Computed values

Compound; Symmetry; Case; Theory; Remark; Result; experimental value
HgSn3S4; R-3m; -; MACE-MPA-0 (machine-learned potential); -; mean atomic volume 24 Å³ per atom; -
NaLiAg2In4S8; C2; -; GGA-PBEsol; -; "lattice parameter a 8.311 angstrom; unit-cell parameter b 11.17 angstrom; lattice constant c 8.320 angstrom; density 4.133 g/cm3; mean nearest-neighbor separation 2.481 angstrom; β angle of the conventional unit cell 90.03 degrees"; -
GaN; P-6m2; -; GGA-PBEsol; -; "density 6.984 g/cm3; mean nearest-neighbor separation 2.156 angstrom; lattice parameter a 2.941 angstrom; lattice constant c 2.657 angstrom; closest interatomic contact involving gallium 2.156 angstrom"; GaN (wurtzite, P63mc): density 6.1 g/cm³ (300 K)
Fe3CoNi2; P3m1; -; BLYP; doubtful: it includes the strain energy of another functional's geometry; enthalpy of formation 0.1 eV per atom; -
VMoCSi; P3m1; -; GGA-PBEsol; without LO-TO splitting; ω_max(Γ) 652 cm^-1; -
Y3AlO6; R3; under uniaxial strain of -3.6% in the [11-20] direction; GGA-PBEsol; -; conduction-band effective mass 0.54 m₀; -
Pb2O3; Cmcm; under uniaxial strain of +1% in the [100] direction; PET-MAD-S 1.6 (machine-learned potential); -; mean atomic volume 15 Å³ per atom; unstrained Pb2O3 (P21/c): volume 15.28 Å³/atom (diffraction)
Mo2SeTe3; -; sheet, +0.5% uniaxial strain in its plane, at right angles to a shortest lattice vector; RPBE; doubtful; ionization energy 4.7 eV; -
CsMn2P2; I4/mmm; biaxially strained by -1.6% in the (001) plane; LDA; -; mean atomic volume 19 Å³ per atom; unstrained CsMn2P2 (I4/mmm): volume 23.87 Å³/atom (diffraction)
RbZnCrF6; Imma; -; PBE+U; -; maximum atom-resolved spin moment 2.910 μ_B; -
α-AlF3; R-3c; +2.25% shear strain between [1-100] and [11-20]; GW (G0W0 from PBE); -; theoretical VBM–CBM gap 12.5 eV; unstrained AlF3 (R-3c): band gap 11.0 eV (approximate value)
L10 FeNi; P4/mmm; at 10 GPa; AM05; -; net magnetization 1.5 μB/atom; FeNi (alloy, Fm-3m) at ambient pressure: saturation moment per atom 1.64 μB (magnetic induction)
InGa2Bi3; P3m1; +1.6% biaxial strain in the (0001) plane, other dimensions held; r²SCAN; -; density of states N(E) averaged over approximately EF ± 0.2 eV 0.084 states/eV per atom; -
Mg2Zn3O5; Cm; -; MACE-MPA-0 (machine-learned potential); -; enthalpy of formation -2.0 eV per atom; -
B2 CoGa; -; -; r²SCAN; -; density of states N(E) averaged over approximately EF ± 0.2 eV 0.523 states/eV per atom; -
AgZnVF6; P-31c; -; r²SCAN; -; maximum atom-resolved spin moment 1.850 μ_B; -
OsGa3; P42/mnm; -; LDA; -; direction-averaged hole mass mh (harmonic mean) 0.337 m₀; -
TiSn2S2Se4; P3m1; -; HSE; -; theoretical VBM–CBM gap 0.6 eV; -
CdTiO2Cl2; Pmm2; -; vdW-DF-cx; -; mean atomic volume 18 Å³ per atom; -
Pb3SeO6; Cmcm; at 1.5 GPa; rVV10; -; mean atomic volume 19 Å³ per atom; -
BiNbBr8; C2/m; biaxially strained by +1.5% in the (001) plane; HSE06@PBE; -; theoretical Eg^dir 1.392 eV; -
Au2O; Pn-3m; -; PET-MAD-S 1.6 (machine-learned potential); -; bulk elastic modulus 107 GPa; -
Pb2ZrTiO6; P4/mmm; constrained to the Ba2ZrTiO6 lattice; GGA-PBEsol; -; lowest zone-centre optic mode frequency (negative when imaginary) -288.3 cm^-1; -
CsOs2O6; Fd-3m; under uniaxial strain of +1% in the [001] direction; GGA-PBE; -; "density of states N(E) averaged over approximately EF ± 0.4 eV 0.653 states/eV per atom; strain energy Es 0.768 meV per atom; uniaxial stress (tension positive) 1.800 GPa"; -
Rb2ClBr; P4/mmm; biaxially strained by +3% in the (001) plane; r²SCAN; -; theoretical VBM–CBM gap 4.6 eV; -
In2GaSb3; Cm; -; LAK; doubtful: the gap is so narrow that the bands may be inverted; direction-averaged hole mass mh (harmonic mean) 0.056 m₀; -
MgSiN2; P3m1; -; r²SCAN; -; mean atomic volume 11 Å³ per atom; -
ZrNbCN; R3m; under uniaxial strain of +3% in the [11-20] direction; GGA-PBEsol; -; mean ε_trans -0.750 %; -
HfZr2CN2; I4mm; biaxially strained by +1.6% in the (001) plane; r²SCAN; -; density of states N(E) averaged over approximately EF ± 0.2 eV 0.265 states/eV per atom; -
Cd3MgS3Se; P3m1; -; GGA-PBE; -; mean atomic volume 26 Å³ per atom; -
Mn6InGaC2; P4/mmm; biaxially strained by -3% in the (001) plane; MACE-MPA-0 (machine-learned potential); -; mean atomic volume 12 Å³ per atom; -
8H-SiC; -; under uniaxial strain of -3% in the [0001] direction; GFN1-xTB (tight binding); -; "direction-averaged hole mass mh (harmonic mean) 0.750 m₀; strain energy Es 13.79 meV per atom; uniaxial stress (tension positive) -13.12 GPa"; unstrained SiC (α, hexagonal, P63mc): hole mass 1 m_e